crystal & space group & system & method & remark & result & measured \\
\hline
tetragonal Al$_4$CuPt & I422 & (100) slab, 12.3 Å film & EAM (force field) & - & surface energy per unit area 1.25 J/m² & - \\
rhombohedral Bi$_2$SSe$_2$ & R$\bar{3}$m & 2D sheet, 2 layers & PBE+D3(BJ) & - & cleaving energy 0.40 J/m² & - \\
beta-Ga2O3 & C2/m & - & r2SCAN & - & a 12.28 Å; b-axis length 3.048 Å; unit-cell edge length c 5.827 Å; mass per unit volume 5.877 g/cm3; ⟨d$_{NN}$⟩ 1.868 Å; angle β between the conventional lattice vectors a and c 103.8 deg & a = 12.2 Å (beta (monoclinic), 300 K, on the paper's own axes), density 5.88 g/cm³ (β, X-ray density) \\
HfSeTe & - & 2D sheet & HSE06 & - & theoretical VBM–CBM gap 0.36 eV & - \\
tetragonal Cd$_3$Zn$_2$S$_4$Te & I$\bar{4}$m2 & - & r2SCAN & - & E$_f$ -0.78 eV per atom & - \\
orthorhombic CuNiCo & Imm2 & (010) slab, 9.0 Å film & PBE & - & ⟨d$_{NN}$⟩ 2.451 Å; film thickness (nucleus to nucleus) 7.251 Å; smallest interatomic separation 2.426 Å & - \\
monoclinic Al$_4$In$_3$P$_4$As$_3$ & Cm & Te dopant on an As site (site 3 of 3), 1 in 9 & LDA & doubtful & net spin magnetic moment per cell 0.000 μB; largest atomic spin magnetic moment 0.000 μB & - \\
BaPd2As2 & P2/m & neutral Ba vacancy, 30-atom cell & optB88-vdW & - & D(E) averaged from about 0.4 eV below to about 0.4 eV above E$_F$ 0.505 states/eV per atom & - \\
trigonal In$_3$PAsSb & P3m1 & (11$\bar{2}$0) slab, 6.5 Å film & PBE & - & electron affinity (EA) 4.34 eV & - \\
Zr3SnO8 & R-3 & - & PBEsol & - & average volume per atom 11.5 A^3/atom & - \\
elemental phosphorus & - & 2D sheet, under +0.8% of biaxial strain in its plane & PBE & - & ionization potential 5.07 eV & - \\
cubic ReSTe & F$\bar{4}$3m & (001) slab, 15.2 Å film & PBE & - & surface energy per unit area 0.49 J/m² & - \\